Compound & Space group & measured & Theory & Remark & Result \\
\hline
Mg$_{19}$N$_{10}$S$_2$Si & P6$_3$/mmc, No. 194 & - & HSE06 & - & computed E$_g$ (direct) 1.54 eV \\
iron titanium oxide Fe$_2$Ti$_2$O$_7$ & Cm, No. 8 & - & HSE06 & - & computed E$_g$ (direct) 3.48 eV; theoretical density 3.56 g/cm³; energy relative to competing phases 110 meV per atom \\
holmium silver oxide HoAgO$_2$ & R$\bar{3}$m, No. 166 & - & HSE06 & 4f levels left out & computed E$_g$ (direct) 4.34 eV \\
spinel CdIn$_2$S$_4$ & - & smallest direct gap = 2.5 eV (300 K, reflectivity), band gap = 2.35 eV (single crystal, room-temperature optical absorption) & HSE06 & - & computed E$_g$ (direct) 2.34 eV; computed E$_{gap}$ with SO coupling 2.21 eV \\
AlO$_4$P & C2, No. 5 & - & HSE06 & - & computed E$_g$ (direct) 7.56 eV \\
C$_{26}$H$_{26}$O$_2$N$_{10}$S$_{14}$ & P$\bar{1}$, No. 2 & - & HSE06+D3 & - & computed E$_g$ (direct) 1.57 eV; theoretical density 1.67 g/cm³; energy relative to competing phases 294 meV per atom \\
NiO$_6$Sb$_3$ & P1, No. 1 & - & r2SCAN+U+rVV10 & - & computed E$_g$ (direct) 1.49 eV \\
F$_6$HLiTi & P$\bar{1}$, No. 2 & - & HSEsol & - & computed E$_g$ (direct) 4.32 eV; theoretical density 2.04 g/cm³; energy relative to competing phases 44 meV per atom \\
GaAlBN3 & P21 & - & r2SCAN & - & computed E$_g$ (direct) 2.90 eV \\
nickel tungsten oxide NiW$_2$O$_6$ & P1, No. 1 & - & r2SCAN+U & - & computed E$_g$ (direct) 0.89 eV \\
Ca$_2$O$_4$Si & C2/c, No. 15 & - & HSE06 & - & computed E$_g$ (direct) 6.16 eV \\
iron nitride FeN & P6$_3$mc, No. 186 & - & r2SCAN & - & computed E$_g$ (direct) 0.98 eV \\
In2TeSe5 & P1 & - & r2SCAN+rVV10 & - & computed E$_g$ (direct) 1.54 eV \\
rubidium magnesium tin telluride Rb$_2$MgSnTe$_4$ & I$\bar{4}$2m, No. 121 & - & r2SCAN+rVV10 & - & computed E$_g$ (direct) 1.48 eV \\
SiPN3 & Cc & - & HSE06 & - & computed E$_g$ (direct) 5.84 eV \\
FMgPSr & Pnma, No. 62 & - & r2SCAN & - & computed E$_g$ (direct) 1.74 eV \\
Al3BiTe3 & R-3m, no. 166 & - & HSE06 & - & computed E$_g$ (direct) 1.48 eV \\
GaNbO$_5$Sb & P$\bar{1}$, No. 2 & - & r2SCAN+rVV10 & - & computed E$_g$ (direct) 0.72 eV \\
O$_6$SiTi$_2$ & P$\bar{3}$1m, No. 162 & - & HSE06 & - & computed E$_g$ (direct) 3.63 eV \\
iron selenide Fe$_2$Se$_3$ & C2/c, No. 15 & - & HSE06 & - & computed E$_g$ (direct) 1.63 eV \\
bismuth manganese tin sulfide Bi$_2$MnSnS$_6$ & C2/m, No. 12 & - & r2SCAN & - & computed E$_g$ (direct) 0.63 eV \\
nickel scandium fluoride NiSc$_2$F$_{10}$ & C2/m, No. 12 & - & r2SCAN & - & computed E$_g$ (direct) 1.18 eV \\
SrMn3O4 & P-43m & - & HSE06 & - & computed E$_g$ (direct) 2.42 eV; theoretical density 4.43 g/cm³; energy relative to competing phases 97 meV per atom \\
Li2MgCdHfO5 & C2 & - & HSE06 & - & computed E$_g$ (direct) 4.70 eV; computed E$_{gap}$ with SO coupling 4.70 eV \\